Simulation summary

compound; space group; system; experimental value; theory; result
Pd3Cu; Pmmm; -; -; r2SCAN; "density of states within about 0.2 eV of the Fermi level 1.411 states/eV per atom; mean Fermi velocity 2.361 10⁵ m/s; Drude plasma energy (mean over directions) 5.168 eV; resistivity times mean free path, ρλ (mean over directions) 7.040 10⁻¹⁶ Ω m²"
SeOF2; Pca21; at 4 GPa; SeOF2 (Pca21) at ambient pressure: volume 16.44 Å³/atom (diffraction); rVV10; volume 13.6 Å³ per atom
LaN2; C2/c; -; -; HSE06; bulk modulus 100 GPa
Li4AgCl5; R3m; -; -; vdW-DF-C09; lowest optical phonon at the zone centre (negative if imaginary) 11.11 cm⁻¹